Simulation summary

## hexagonal ScSe (space group P6_3/mmc)
DFT (r2SCAN) results
ħω_p (intraband, unscreened): 1.84 eV
minimum principal-axis bare plasma energy ħω_p,min: 1.64 eV
lowest plasmon excitation energy: 1.82 eV
interband transition threshold: 0.32 eV
optical transparency window width ΔE above the plasmon: 0.00 eV
solar absorptance αs (opaque): 57 %

## orthorhombic ZrTiCo (space group Imma)
DFT (r2SCAN) results
ρλ figure of merit along the worst transport axis: 16.2 ×10⁻¹⁶ Ω m²

## orthorhombic Sc7Zr (space group Pmm2)
DFT (r2SCAN) results
bulk modulus B: 61 GPa

## Ba2SiAs2 (space group P21/c)
r2SCAN+rVV10 results
occupied As 4p band centre relative to the VBM: -2.07 eV

## monoclinic Nb3Se5Cl7 (space group P2_1/m)
r2SCAN+rVV10 results
Bader volume averaged over Nb sites: 12.4 Å³
Bader volume averaged over Se sites: 28.4 Å³
Bader volume averaged over Cl sites: 27.5 Å³

## Y2Mg3Cu4 (space group C2/m)
DFT (r2SCAN) results
imaginary part of the interband dielectric function at 0.5 eV: 91
imaginary part of the interband dielectric function at 0.75 eV: 53
imaginary part of the interband dielectric function at 1 eV: 36
imaginary part of the interband dielectric function at 1.25 eV: 27
imaginary part of the interband dielectric function at 1.5 eV: 24
imaginary part of the interband dielectric function at 2 eV: 14

## monoclinic SrMnAl11 (space group C2/m)
DFT (r2SCAN) results
Vzz(Sr): -2.31 ×10²¹ V/m²
η of the EFG at Sr: 0.20
Sr quadrupolar coupling constant CQ (absolute value): 17.1 MHz
frequency of the uppermost Sr NQR line: 2.83 MHz
Vzz(Mn): 1.50 ×10²¹ V/m²
η of the EFG at Mn: 0.02

## rhombohedral Tl4Sm3ErS8 (space group R-3m)
r2SCAN+rVV10 results
electron effective mass in the ab plane: 0.80 m_e
effective electron mass in the c direction: 6.5 m_e

## CsSm2Ag3Te5 (space group Cmcm)
r2SCAN+rVV10 results
electron effective mass: 0.53 m_e

## cubic Co2HfIn (space group Fm-3m)
DFT (r2SCAN) results
density of states at the Fermi level: 0.27 per eV per atom

## monoclinic Hf2TiNi4As4 (space group Pm)
DFT (r2SCAN) results
ΔEf: -0.78 eV/atom

## BiCm3Sn4O14 (space group R-3m)
r2SCAN shifted to the HSE06 gap results
long-wavelength refractive index: 2.06
clamped-ion dielectric permittivity ε(∞): 4.25
optical constant n at 589 nm: 2.10
birefringence Δn at long wavelengths: 0.018
birefringence at 589 nm: 0.021
Abbe value: 35

## RbK(OH)Br (space group P21/m)
r2SCAN+rVV10 results
computed VBM–CBM gap: 4.11 eV

## Pa2TeO8 (space group C2/m)
DFT (r2SCAN) results
mh* at 21° from [10−1]: 1.2 m_e
b-axis hole effective mass: 1.8 m_e
mh* at 17° from [101]: 3.9 m_e

## orthorhombic BaCuScS3 (space group Cmcm)
r2SCAN shifted to the HSE06 gap results
long-wavelength refractive index: 2.54
clamped-ion dielectric permittivity ε(∞): 6.47
optical constant n at 589 nm: 2.77
birefringence Δn at long wavelengths: 0.140
birefringence at 589 nm: 0.192
direct-transition absorption onset at α = 1 × 10⁴ cm⁻¹: 2.46 eV

## rhombohedral KInS2 (space group R-3m)
DFT (r2SCAN) results
C11: 90.7 GPa
C12: 39.7 GPa
C13: 27.6 GPa
C33: 83.5 GPa
C44: 26.8 GPa
C14: 4.6 GPa

## Hf6CoCu (space group I4/mmm)
DFT (r2SCAN) results
nearest-neighbour bond length d(Hf–Co): 2.79 angstrom
nearest-neighbour bond length d(Hf–Cu): 2.79 angstrom
shortest Hf–Hf bond length: 3.12 angstrom

## Rb2LiGdBr6 (space group Fm-3m)
r2SCAN+rVV10 results
local magnetic moment on Gd: 6.96 μ_B

## monoclinic La4GeTeSe2 (space group P2/m)
r2SCAN+rVV10 results
Vzz(Ge): -0.83 ×10²¹ V/m²
η of the EFG at Ge: 0.61
Ge quadrupolar coupling constant CQ (absolute value): 3.96 MHz
frequency of the uppermost Ge NQR line: 0.639 MHz
Vzz(Te): -2.58 ×10²¹ V/m²
η of the EFG at Te: 0.83

## tetragonal Ni12AlAs3 (space group P4/mmm)
DFT (r2SCAN) results
number of electrons in occupied 3d states per Ni atom: 8.9
barycentre of the filled part of the Ni 3d band referenced to the Fermi energy: -2.14 eV
number of electrons in occupied 3p states per Al atom: 2.4
barycentre of the filled part of the Al 3p band referenced to the Fermi energy: -4.43 eV
number of electrons in occupied 4s states per As atom: 1.7
barycentre of the filled part of the As 4s band referenced to the Fermi energy: -12.84 eV

## tetragonal BaRhPF (space group P4/nmm)
DFT (r2SCAN) results
local magnetic moment on Rh: 0.30 μ_B

## orthorhombic Ba3PtAs4 (space group Immm)
r2SCAN+rVV10 results
solar absorptance αs (opaque): 66 %
daylight transmittance of a 10 nm film: 40 %
hyperbolic window width: 0.00 eV
⟨ε2^inter⟩ (800–2500 nm): 5.5

## monoclinic Na3AlO3 (space group P2_1/c)
DFT (r2SCAN) results
me* (DOS): 0.43 m_e
effective DOS Nc (T = 300 K): 7e+18 cm⁻³
energy offset of the second conduction band from the first: 1.85 eV
effective hole mass: 12 m_e
valence-band density-of-states effective mass: 12 m_e
hole effective density of states (Nv) at 300 K: 1.1e+21 cm⁻³

## rhombohedral Y3MgSc3Se8 (space group R-3m)
DFT (r2SCAN) results
plasma frequency ωp: 3.91 eV
vF,rms: 6.72 ×10⁵ m/s
ρλ: 22.6 ×10⁻¹⁶ Ω m²
smallest intraband plasma frequency: 3.71 eV
largest principal value of ωp: 4.00 eV
electrical resistivity times electron mean free path (ρ·λ) for transport along the best axis: 21.8 ×10⁻¹⁶ Ω m²

## BaIr2GaSi (space group P4/nmm)
DFT (r2SCAN) results
real dielectric function ε1(633 nm): 2.7
imaginary dielectric function ε2(633 nm): 17

## orthorhombic CuPdIrS4 (space group Imma)
DFT (r2SCAN) results
imaginary part of the interband dielectric function at 3 eV: 12
imaginary part of the interband dielectric function at 5 eV: 6.3

## orthorhombic CaPd4 (space group Imma)
DFT (r2SCAN) results
number of electrons in occupied 4d states per Pd atom: 9.5
barycentre of the filled part of the Pd 4d band referenced to the Fermi energy: -2.30 eV

## ScIr2Si4 (space group Pnma)
DFT (r2SCAN) results
density of states at the Fermi level: 0.20 per eV per atom

## tetragonal Ag2GaGeS4 (space group I-4)
DFT (r2SCAN) results
Ge quadrupolar coupling constant CQ (absolute value): 3.60 MHz
frequency of the uppermost Ge NQR line: 0.600 MHz
Vzz(S): -8.39 ×10²¹ V/m²
η of the EFG at S: 0.95
S quadrupolar coupling constant CQ (absolute value): 14.1 MHz
frequency of the uppermost S NQR line: 8.02 MHz

## orthorhombic Mo2Ni3Si (space group Amm2)
DFT (r2SCAN) results
nearest-neighbour bond length d(Ni–Si): 2.24 angstrom
shortest Ni–Ni bond length: 2.31 angstrom
nearest-neighbour bond length d(Mo–Ni): 2.69 angstrom

## cubic KNa4Ag3F12 (space group Im-3)
DFT (r2SCAN) results
bulk modulus B: 44 GPa

## hexagonal WO3 (space group P6/mmm)
GW (G0W0 from r2SCAN) results
computed VBM–CBM gap: 1.58 eV
observed: WO3 (P6/mmm): band gap 2.81 eV (nanostructure, UV-vis diffuse reflectance)